Simulation summary

Formula	Symmetry	experimental value	Theory	Result
Fe2As	P4/nmm	ordered moment = 1.28 μB (for Fe, neutron diffraction)	r2SCAN+rVV10	largest atomic moment 2.91 μB; magnetisation 0.00 T; size of the spin polarisation at Fermi level 0.0 %; lead of parallel spins over the best other order -5.7 meV per magnetic atom
Be3N2	P63/mmc	-	GGA-PBE	shear modulus 174.5 GPa; Young's modulus 411 GPa